DFT results

Task: estimate the BLYP result for Sn2SiGe2 [No. 160] ((0001) plane strained biaxially by -1.2%).
Answer: mean density of states in a window of roughly ±0.2 eV centred on EF 0.088 states/eV per atom

Q: What does DFT-LDA give for Re2Ir3Zn [No. 123]?
A: The volume per atom is 13.8 Å³ per atom.

When AlAs (F-43m) is measured, the volume is 22.67 Å³/atom (diffraction).
Task: estimate the r2SCAN meta-GGA result for NiAs-type aluminium arsenide [No. 194].
Answer: volume per atom 18.1 Å³ per atom

Q: What does DFT (PBEsol) give for ZrSc2Pt3Cd3 [Amm2]?
A: The volume per atom is 18.7 Å³ per atom.

Task: estimate the DFT (PBEsol) result for Fe4SiGe3 [Cm] (spins alternating (010) planes).
Answer: mean density of states in a window of roughly ±0.4 eV centred on EF 0.956 states/eV per atom, largest local magnetic moment (spin contribution) 1.289 μ_B and energy relative to the ferromagnetically initialized state 35.50 meV per Fe atom

Experiment gives Ni2Al3 (P-3m1) a Young's modulus of 224 GPa.
Task: estimate the HSE06 hybrid DFT result for delta-Ni2Al3.
Answer: mean density of states in a window of roughly ±0.2 eV centred on EF 0.205 states/eV per atom, G_Hill 97.59 GPa, isotropic Young's modulus in the Voigt–Reuss–Hill (VRH) scheme 238.4 GPa, elastic constant C11 265.5 GPa, elastic constant C12 88.14 GPa and elastic constant C13 67.60 GPa

Q: What does OFR2 give for Hf4CoNi3Ge4 [No. 121]?
A: The mean density of states in a window of roughly ±0.4 eV centred on EF is 0.620 states/eV per atom.

Task: estimate the rVV10 result for C2As2F12N2Te4 [No. 14] (at a pressure of 8 GPa).
Answer: volume per atom 14.7 Å³ per atom

As measured, unstrained SnO2 (tetragonal, P42/mnm) has a band gap of 3.6 eV.
Task: estimate the HSEsol result for rutile tin(IV) oxide [No. 136] ((100) plane strained biaxially by -0.75%).
Answer: calculated Eg (direct) 2.878 eV

Measurements on Ba2BiNbO6 (double perovskite, R-3) find a smallest direct gap of 3.24 eV (film, UV-vis transmission and reflection).
Q: What does B1WC give for Ba2BiNbO6 [R3]?
A: The calculated Eg (direct) is 4.016 eV.

Q: What does r2SCAN meta-GGA give for DyPtSb [I-4m2] (at 6 GPa)?
A: The calculated bandgap is 0.00 eV.

Task: estimate the r2SCAN+D3(BJ) result for C34H42N6NiS4 [No. 2] (at a pressure of 1 GPa).
Answer: ρ 1.494 g/cm3, avg. NN distance rNN 1.163 angstrom, min. Ni–1NN distance 2.133 angstrom, longest Ni–neighbour distance in the first coordination sphere 2.156 angstrom and relative change in volume ΔV/V0 -8.241 %

Q: What does rVV10 give for HfVSe3Te [No. 6] (at the lattice parameters of HfTaSe3Te)?
A: The mean density of states in a window of roughly ±0.4 eV centred on EF is 0.556 states/eV per atom, the spin polarization near the Fermi level is 67.54 % and the largest local magnetic moment (spin contribution) is 1.391 μ_B.

Experiment gives V2O3 (C2/c) a band gap of 0.6 eV (at an unstated temperature).
Task: estimate the r2SCAN meta-GGA result for divanadium trioxide (V2O3) [No. 12].
Answer: calculated bandgap 0.00 eV

Q: What does HSE06+D3 give for C6H8N10O10 [No. 2]?
A: The calculated Eg (direct) is 3.601 eV.

Q: What does HSE06 hybrid DFT give for Cd3HgTe4 [R3m]?
A: The ρ is 6.148 g/cm3, the avg. NN distance rNN is 2.842 angstrom, the length of lattice vector a is 4.644 angstrom, the unit cell dimension c is 45.47 angstrom and the mean Hg-site bond distance (CN = 4) is 2.843 angstrom.

Task: estimate the DFT (PBEsol) result for HfZr2CoNi2Al3 [Amm2] (+1% biaxial strain in the (001) plane).
Answer: volume per atom 15.5 Å³ per atom

Task: estimate the HSE06 hybrid DFT result for CsHgZnSe2 [No. 67].
Answer: volume per atom 33.8 Å³ per atom

Q: What does HSE06 hybrid DFT give for ZrV3O6 [R-3] (remark: doubtful: the run may have ended in a false, metastable or unconverged electronic or spin state)?
A: The volume per atom is 11.9 Å³ per atom.

Task: estimate the r2SCAN meta-GGA result for Pd2AuIn [P4/mmm].
Answer: θD^el 272.2 K

Q: What does SevenNet-0+D3(BJ) (machine-learned potential) give for epsilon-bismuth sesquioxide [No. 56] (uniaxial strain ε = -1% along [100])?
A: The E_strain is 0.161 meV/atom and the longitudinal stress in uniaxial tension (+) or compression (−) is -0.305 GPa.

Task: estimate the PBEsol+DMFT result for Sr2Fe2BiSbN [No. 8] (at the lattice parameters of Sr2Fe2BiAsN).
Answer: maximum long-time d-shell magnetic moment in the paramagnetic phase 0.788 μ_B, maximum short-time (τ = 0) d-shell moment 1.986 μ_B and ratio of the quasiparticle effective mass to the band mass 1.805

Q: What does r2SCAN meta-GGA give for BaMoV2O8 [No. 164]?
A: The 589 nm refractive index is 1.684 and the 193 nm refractive index is 1.708.

Q: What does HLE17 give for thiourea (thiocarbamide) phase VI [No. 62] (at a pressure of 1 GPa)?
A: The calculated Eg (direct) is 3.739 eV.

Q: What does r2SCAN meta-GGA give for BaSc2Al2O7 [No. 176] (at a pressure of 4.5 GPa) (remark: doubtful)?
A: The me* is 2.53 mₑ.

Task: estimate the DFT (PBEsol) result for Sr2Cu2O5 [No. 55] (uniaxial strain ε = -3% along [001]).
Answer: calculated bandgap 0.00 eV

As measured, SrMoO4 (I41/a) at ambient pressure has a volume of 14.55 Å³/atom (diffraction).
Task: estimate the DFT (PBEsol) result for scheelite-type strontium molybdate(VI) [No. 88] (at a pressure of 8 GPa).
Answer: volume per atom 13.1 Å³ per atom

Q: What does r2SCAN meta-GGA give for CrHf2NbN4 [No. 12]?
A: The net magnetic moment μ is 0.33 μ_B/atom.

Q: What does DFT (PBEsol) give for RbLiCuAs [No. 11]?
A: The me* is 0.29 mₑ.

Q: What does MACE-MPA-0 (machine-learned potential) give for 4H hexagonal metallic silver (uniaxial strain ε = -1% along [0001])?
A: The E_strain is 0.625 meV/atom and the longitudinal stress in uniaxial tension (+) or compression (−) is -1.117 GPa.

Task: estimate the optPBE-vdW result for infinite-layer LaNiO2 (uniaxial strain ε = +1.6% along [001]).
Answer: net magnetic moment μ 0.04 μ_B/atom

Task: estimate the r2SCAN meta-GGA result for Ta2Si [I4/mcm].
Answer: volume per atom 16.0 Å³ per atom